DFT results

DFT (PBE) run on cubic ordered NaBr0.25Cl0.75 in #221 finished: volume = 24.1 Å^3/atom
PET-OMat-S (machine-learned potential) run on beta-lead fluoride finished: volume = 18.0 Å^3/atom; vs observed: volume 17.46 Å³/atom (diffraction)
DFT (PBE) run on monoclinic Ge3MoSi3W2 in #5 finished: volume = 14.5 Å^3/atom
vdW-DF2 run on triclinic CsOTl in #2 finished: volume = 31.7 Å^3/atom
DFT (PBEsol) run on orthorhombic Si6Ta2V in #21 finished: volume = 13.8 Å^3/atom
PBE+D3(BJ) run on rhombohedral CrGe2Te6W in #146 finished: volume = 26.2 Å^3/atom
DFT (PBEsol) run on In4Ga2Al2SbAs7 in Amm2 finished: volume = 26.1 Å^3/atom
DFT (r2SCAN) run on TiO2 in Pnma finished: volume = 16.7 Å^3/atom; vs observed: TiO2 (P42/mnm): volume 10.38 Å³/atom (diffraction)
MEAM (force field) run on trigonal CoMnNi in #156 finished: volume = 11.4 Å^3/atom
MACE-MPA-0 (machine-learned potential) run on monoclinic As2CrCsTe7 in #5 finished: volume = 40.7 Å^3/atom
DFT-LDA run on monoclinic Mo3S5Se in #8 finished: volume = 17.3 Å^3/atom
PBE+D3(BJ) run on rhombohedral molybdenum disulfide finished: volume = 17.2 Å^3/atom; vs observed: volume 17.61 Å³/atom (diffraction)
PET-OMat-S (machine-learned potential) run on hexagonal BiRb3 in #194 finished: volume = 54.0 Å^3/atom
DFT (PBE) run on rhombohedral MgPbSeTe in #160 finished: volume = 28.2 Å^3/atom
rev-vdW-DF2 run on tetragonal GePbSe2 in #141 finished: volume = 26.0 Å^3/atom
DFT (PBE) run on face-centered cubic rhodium finished: volume = 14.0 Å^3/atom; vs observed: volume 13.75 Å³/atom (diffraction)